Simulation summary

compound	space group	system	theory	heat of formation [eV per atom]	lab value
MgGa2Al4SiN8	#6	-	r²SCAN+rVV10	-1.3	-
SiB4CP4	#160	-	DFT-r2SCAN	-0.4	-
Ni3Sc12N12H2	#71	-	DFT-r2SCAN	-1.8	-
MnNi4Al3 intermetallic	#229	-	DFT-r2SCAN	-0.6	-
TiPtSi	Pnma	no spin	DFT-HSE06	-1.1	-
Ir4Ge5Te3	P1	-	r²SCAN+rVV10	-0.3	-
Mg2TaN2 (magnesium tantalum nitride)	#164	-	r²SCAN+rVV10	-1.0	-
CuGeSi3As3	#8	-	DFT-r2SCAN	0.0	-
AgTaTeO6	Imma	-	DFT-r2SCAN	-1.7	-
PtGa intermetallic	#62	-	DFT-r2SCAN	-0.7	PtGa (P213): formation enthalpy = -114.6 kJ/mol (298 K, direct synthesis calorimetry)
Ca5PtAu2	Pbam	-	DFT-r2SCAN	-0.8	-
Fe2CoPt	P4/mmm	-	DFT-r2SCAN	-0.2	-
Ho6IrO12	R-3	-	DFT-r2SCAN	-3.3	-
ordered BeSiAs0.5P1.5	#5	-	DFT-HSE06	-0.4	-
BaY2Si2O8	#143	-	DFT-r2SCAN	-3.4	-
Bi2GaI4 (bismuth gallium iodide)	#113	-	r²SCAN+rVV10	-0.2	-
Th5Sn3O (thorium tin oxide)	#193	-	DFT-r2SCAN	-1.1	-
CuPt2O4 (copper platinum oxide)	#88	-	r²SCAN+U	-0.7	-
Sb2SiTe4	#166	-	HSE06+D3	0.0	-
cristobalite-type BPO4	#82	-	DFT-r2SCAN	-2.5	-
Ta10Sb5As2Te	#6	-	rev-vdW-DF2	-0.2	-
LiAl2AsSe2	#119	-	r²SCAN+rVV10	-1.0	-
TiTeSe2O8	#39	-	r²SCAN+rVV10	-1.4	-
KIn3Se3 (potassium indium selenide)	#58	-	r²SCAN+rVV10	-0.8	-
Rb4Re2O9 (rubidium rhenium oxide)	#5	-	DFT-r2SCAN	-2.0	-
CaGeN2	Pna21	-	DFT-r2SCAN	-0.8	-
L12 Fe3Ge	-	-	DFT-r2SCAN	-0.1	-
Ba3Hf3Si2O13	P-62m	-	DFT-r2SCAN	-3.5	-
Zr2Ge (zirconium germanide)	#139	-	DFT-PBEsol	-0.8	-
HfW2O8 (hafnium tungsten oxide)	#12	-	DFT-HSE06	-2.5	-
InTa3Se6 (indium tantalum selenide)	#189	-	DFT-PBEsol	-0.8	-
P2O5	#15	-	DFT-r2SCAN	-2.1	P4O10 (phase not stated): formation enthalpy = -2984 kJ/mol (298 K, relative to white P)